[r²SCAN] monoclinic VTiSe4 (P2/m): formation energy from the elements = -1.1 eV atom⁻¹
[r2SCAN+rVV10] Fe3Co3Si2 (P-4m2): formation energy from the elements = -0.4 eV atom⁻¹
[r²SCAN] Tc3Ge (Pm-3m), no spin: formation energy from the elements = 0.2 eV atom⁻¹
[r2SCAN+rVV10] orthorhombic SnMnLi2Se4 (Pmn21): formation energy from the elements = -0.9 eV atom⁻¹
[r²SCAN] Ce2Co5B2 (R-3m): formation energy from the elements = -0.3 eV atom⁻¹
[r2SCAN+rVV10] KBaAs (P63/mmc): formation energy from the elements = -0.9 eV atom⁻¹
[HSE] trigonal AlGaLu2O6 (P31m): formation energy from the elements = -3.1 eV atom⁻¹
[r²SCAN] PbTi2C MAX phase: formation energy from the elements = -0.7 eV atom⁻¹
[GGA-PBE] trigonal Tl3Sb2Br9 (P321): formation energy from the elements = -0.7 eV atom⁻¹
[r2SCAN+rVV10] defect stannite In2CdTe4: formation energy from the elements = -0.5 eV atom⁻¹
[r²SCAN] hexagonal NbAgO3 (P-62m): formation energy from the elements = -2.1 eV atom⁻¹
[GGA-PBE] cubic ZnLiSb: formation energy from the elements = -0.4 eV atom⁻¹
[r²SCAN] orthorhombic ReAsTe (Pmn21), NSP calculation: formation energy from the elements = 0.0 eV atom⁻¹
[r²SCAN] monoclinic ZrY2O5 (C2/m): formation energy from the elements = -3.8 eV atom⁻¹
[r2SCAN+U+rVV10] triclinic NiHPO4·4H2O (P1): formation energy from the elements = -1.3 eV atom⁻¹
[r²SCAN] rhombohedral AlNiO2 (R-3m): formation energy from the elements = -2.2 eV atom⁻¹
[r²SCAN] orthorhombic Re2GdSiC (Cmcm): formation energy from the elements = -0.5 eV atom⁻¹
[r²SCAN] BiAsPoS2 (P21/c): formation energy from the elements = -0.2 eV atom⁻¹
[r²SCAN] monoclinic Ag2LiF6 (C2/c): formation energy from the elements = -1.7 eV atom⁻¹
[r²SCAN] rhombohedral Fe4LuGd (R-3m): formation energy from the elements = 0.0 eV atom⁻¹
[r2SCAN+rVV10] triclinic Co2Cs8Se6I3 (P1): formation energy from the elements = -1.2 eV atom⁻¹
[r²SCAN] hexagonal BaO2 (P63/mmc): formation energy from the elements = -2.0 eV atom⁻¹ [experiment: BaO2 (I4/mmm): formation enthalpy = -634.2 kJ/mol (298 K, Kubaschewski thermochemical tables)]
[r2SCAN+U] tetragonal PtCoTl2F6 (P4/mmm): formation energy from the elements = -1.8 eV atom⁻¹
[r²SCAN] orthorhombic ZnAu2Ca (Cmcm): formation energy from the elements = -0.6 eV atom⁻¹